[r2SCAN+rVV10] Hf2Ba3K2O5ClF5 [P4/nmm]: mean atomic volume = 17.1 Å³/atom
[r2SCAN meta-GGA] CaC2-III: mean atomic volume = 16.1 Å³/atom; vs experiment: CaC2 (P-1): volume = 16.32 Å³/atom (diffraction)
[r2SCAN meta-GGA] Sc3TlO6 [Ia-3]: mean atomic volume = 12.6 Å³/atom
[r2SCAN+rVV10] CsGe2SiAsP2 [C2/m]: mean atomic volume = 25.9 Å³/atom